First-principles data

With r2SCAN meta-GGA, we obtain for monoclinic AgCrP2S6 in P2/c, #13 a max. atomic moment of 2.72 μ_B, a saturation magnetization of 0.00 T and an E(lowest non-FM order) − E(FM) of -26 meV per magnetic atom.
With r2SCAN+U, we obtain for LiV2O4 in Fd-3m a max. atomic moment of 1.19 μ_B, a saturation magnetization of 0.50 T, a magnitude of the spin polarisation of the Fermi-level density of states of 100 % and an E(lowest non-FM order) − E(FM) of 19.2 meV per magnetic atom.
With r2SCAN meta-GGA, we obtain for orthorhombic CrNiP in Pnma, #62 a max. atomic moment of 2.83 μ_B, a saturation magnetization of 0.99 T and a magnitude of the spin polarisation of the Fermi-level density of states of 75 %. Experimentally, it has a saturation moment per atom of 0.272 μB (polycrystal, 4.2 K, SQUID magnetometry).
Calculations on tetragonal HfFe4As2 in P42/mnm, #136 with r2SCAN meta-GGA yield a max. atomic moment of 2.59 μ_B, a saturation magnetization of 1.16 T, a magnitude of the spin polarisation of the Fermi-level density of states of 58 % and an E(lowest non-FM order) − E(FM) of 57 meV per magnetic atom.
Calculations on hexagonal TlCoCl3 in P63/mmc, #194 with r2SCAN+rVV10 yield a max. atomic moment of 2.57 μ_B, a saturation magnetization of 0.00 T and an E(lowest non-FM order) − E(FM) of -68 meV per magnetic atom.
Calculations on Mn2Pt3In2 in Cmm2 with r2SCAN meta-GGA yield a max. atomic moment of 4.11 μ_B, a saturation magnetization of 0.00 T, a magnitude of the spin polarisation of the Fermi-level density of states of 0.0 % and an E(lowest non-FM order) − E(FM) of -48 meV per magnetic atom.
With r2SCAN meta-GGA, we obtain for tetragonal ZrWCo4Ga2 in I41/amd, #141 a max. atomic moment of 1.17 μ_B, a saturation magnetization of 0.44 T, a magnitude of the spin polarisation of the Fermi-level density of states of 100 % and an E(lowest non-FM order) − E(FM) of 114 meV per magnetic atom.
With r2SCAN+rVV10, we obtain for tetragonal IrVO4 in P-421m, #113 a max. atomic moment of 0.41 μ_B, a saturation magnetization of 0.00 T, a magnitude of the spin polarisation of the Fermi-level density of states of 96 % and an E(lowest non-FM order) − E(FM) of -33 meV per magnetic atom.
With r2SCAN meta-GGA, we obtain for rhombohedral K2CaPdF6 in R-3, #148 a max. atomic moment of 1.43 μ_B, a saturation magnetization of 0.00 T and an E(lowest non-FM order) − E(FM) of -2 meV per magnetic atom.
Calculations on KTcO(AsO4) in C2/c with r2SCAN meta-GGA yield a max. atomic moment of 1.19 μ_B and a saturation magnetization of 0.24 T.
With r2SCAN meta-GGA, we obtain for orthorhombic RbU2O6 in Ima2, #46 a max. atomic moment of 0.89 μ_B, a saturation magnetization of 0.00 T and an E(lowest non-FM order) − E(FM) of -6 meV per magnetic atom.
Calculations on rhombohedral CrWO3 in R32, #155 with r2SCAN+U yield a max. atomic moment of 2.46 μ_B, a saturation magnetization of 0.00 T and an E(lowest non-FM order) − E(FM) of -213.6 meV per magnetic atom.
With r2SCAN meta-GGA, we obtain for monoclinic FeCoRuGe in P21/m, #11 a max. atomic moment of 3.16 μ_B, a saturation magnetization of 1.15 T, a magnitude of the spin polarisation of the Fermi-level density of states of 74 % and an E(lowest non-FM order) − E(FM) of 39 meV per magnetic atom. In experiments on FeCoRuGe (F-43m), the saturation moment per atom is 1.25 μB (5 K, isothermal magnetisation).
With r2SCAN meta-GGA, we obtain for tetragonal MnPt2Cu in P4/mmm, #123 a max. atomic moment of 3.98 μ_B, a saturation magnetization of 0.00 T, a magnitude of the spin polarisation of the Fermi-level density of states of 0.0 % and an E(lowest non-FM order) − E(FM) of -159 meV per magnetic atom.
With r2SCAN meta-GGA, we obtain for rhombohedral PdF3 in R-3, #148 a max. atomic moment of 1.29 μ_B, a saturation magnetization of 0.23 T and an E(lowest non-FM order) − E(FM) of 6 meV per magnetic atom. Experimentally, it has an ordered moment of 1.75 μB (powder, for Pd, neutron diffraction) and a saturation moment per atom of 0.225 μB (LiSbF6 type, 4.2 K, magnetization vs 1/H).
With r2SCAN meta-GGA, we obtain for rhombohedral Zr2Mn3Co3Ir2 in R-3m, #166 a max. atomic moment of 3.69 μ_B, a saturation magnetization of 1.16 T, a magnitude of the spin polarisation of the Fermi-level density of states of 37 % and an E(lowest non-FM order) − E(FM) of 58 meV per magnetic atom.